Within hybrid DFT (HSE06), PbO2 (lead(IV) oxide) (Fm-3m, cubic) is found to have a density of states within about 0.2 eV of the Fermi level of 0.181 states/eV per atom and a mean Fermi velocity of 2.132 10⁵ m/s.

H6SeSBr2 (R3m, rhombohedral) (+1% biaxial strain in the (0001) plane) was studied in HSE06+D3, where its electron effective mass equals 0.34 electron masses.

Within DFT (PBEsol), LaPb2TaO6 (I4/m, tetragonal) (remark: without LO-TO splitting) is found to have a highest zone-center phonon of 778 cm⁻¹.

Within SevenNet-0 (machine-learned potential), Ru3Ga (Pm-3m) (on the lattice of Fe3Ga) is found to have a longitudinal speed of sound in a polycrystal of 6.347 km/s, a transverse speed of sound in a polycrystal of 2.421 km/s and an elastic Debye temperature of 354.8 K.

Within rev-vdW-DF2, GaAlSe2 (P-6m2, hexagonal) is found to have a volume of 25.0 Å³ per atom.

Sr3Al3Si2SbO14 (P321, trigonal) (+0.75% biaxial strain in the (0001) plane) was studied in HSE06+BSE, where its binding energy of the lowest direct exciton equals 1.054 eV, its energy of the lowest bright exciton equals 4.954 eV and its refractive index at 589 nm with excitons equals 1.790.

VMnIrNi (Pmmm, orthorhombic) was studied in DFT (r2SCAN) (remark: doubtful), where its orbital moment of the most magnetic element equals 0.031 μB, its Poisson's ratio (Hill average) equals 0.290, its longitudinal speed of sound in a polycrystal equals 5.269 km/s, its transverse speed of sound in a polycrystal equals 2.865 km/s and its elastic Debye temperature equals 407.0 K.

C14H12N2O4 (P-1, triclinic) was studied in rVV10, where its calculated band gap equals 2.76 eV.

RbIF (I4/mmm, tetragonal) was studied in PET-MAD-S 1.6 (machine-learned potential), where its volume equals 30.3 Å³ per atom.

Within GLLB-SC, Cd2HgBeTe4 (Cm) is found to have a hole mass (harmonic mean over directions) of 0.201 m_e.

Within DFT (PBEsol), rutile germanium oxide (P4_2/mnm, tetragonal) (+0.5% uniaxial strain along [100]) is found to have a static dielectric constant of 14.0. Experimentally, unstrained GeO2 (P42/mnm) has a static permittivity of 14.5 (single crystal, in the basal plane, infrared reflectance).

Within DFT (r2SCAN), La2YIn3Te6 (C2/m, monoclinic) is found to have a bulk modulus of 29 GPa.

Within DFT (PBEsol), TaRhCoCd (I-4m2, tetragonal) is found to have a volume of 14.7 Å³ per atom.

Within DFT (r2SCAN), Cu4PtNi (Pm) is found to have a density of 11.68 g/cm³, a mean distance to the nearest neighbour of 2.516 Å, a lattice constant a of 5.135 Å, a lattice constant b of 4.218 Å, a lattice constant c of 6.778 Å and a β of the conventional cell of 100.3 °.

Within MACE-MPA-0 (machine-learned potential), HfTiAg (P4/nmm, tetragonal) is found to have a formation energy of -0.01 eV per atom.

pyrite-type platinum dibismuthide was studied in HSEsol, where its calculated band gap equals 0.00 eV. Experiment gives PtBi2 (Pa-3) a band gap of 0 eV (β, a metal, no gap).

orthorhombic cesium lead tribromide (Pnma, orthorhombic) (-1% biaxial strain in the (010) plane) was studied in HSE06@PBE, where its calculated smallest direct gap equals 3.760 eV.

Within MACE-MPA-0 (machine-learned potential), Mn2Pb (P-62m) is found to have a formation energy of 0.51 eV per atom.

CaMnRuSi2 (I-4m2) (spins parallel) was studied in DFT (r2SCAN), where its calculated band gap equals 0.00 eV.

Sc5PSe4 (I4/m, tetragonal) (+1.6% uniaxial strain along [100]) was studied in SCAN, where its density of states within about 0.2 eV of the Fermi level equals 0.462 states/eV per atom.

Within MACE-MPA-0 (machine-learned potential), Cu2STe (I-42d, tetragonal) is found to have a volume of 21.4 Å³ per atom.

AuTlCl4 (C2/m, monoclinic) (on the lattice of AuTlBr4) was studied in r2SCAN+rVV10 (remark: doubtful), where its hole mass (harmonic mean over directions) equals 2.092 m_e.

Within SCAN, SrCaO2 (P-3m1) (P-3m1 order with 38% unlike pairs) (remark: doubtful: it includes the strain energy of another functional's geometry) is found to have an energy relative to the P-3m1 order with 25% unlike pairs of -0.452 meV/atom.

Within SevenNet-l3i5 (machine-learned potential), Fe3NiSi4 (R3, rhombohedral) (remark: without LO-TO splitting) is found to have a highest zone-center phonon of 434 cm⁻¹.